First-principles data

r2SCAN+U gives Ra<sub>4</sub>NiRe<sub>2</sub>O<sub>12</sub> (R-3m) a mean atomic spin moment of nickel including its induced spin density of 2 μ_B.
r2SCAN predicts that SrH2 (P63/mmc) has a rate of change of the band gap with pressure of 25.4 meV/GPa, a theoretical slope of E<sub>g</sub> versus the natural logarithm of volume of -0.97 eV, a theoretical logarithmic volume derivative of the minimum direct bandgap of 1.13 eV and a bulk modulus under hydrostatic loading of 38.3 GPa. Measurements on SrH2 (P63/mmc) find a bulk modulus of 42.4 GPa (extrapolated to zero pressure from above about 7 GPa, at room temperature, by x-ray diffraction under compression, on a powder).
r2SCAN+rVV10 gives Ag<sub>3</sub>PuCl<sub>8</sub> (C2/m) an average atomic basin volume of silver from Bader analysis of 18.3 Å^3, an average atomic basin volume of plutonium from Bader analysis of 17.8 Å^3 and an average atomic basin volume of chlorine from Bader analysis of 28.4 Å^3.
r2SCAN gives Li<sub>2</sub>PbMg<sub>3</sub>O<sub>6</sub> (C2/m) a B/G of 1.40, a longitudinal speed of sound of 6.81 km/s, a transverse wave speed c<sub>T</sub> of 4.12 km/s, an average sound speed v<sub>avg</sub> of 4.55 km/s, a Debye temperature T<sub>D</sub> of 630 K and a κ<sub>min</sub> of 1.8 W m⁻¹ K⁻¹.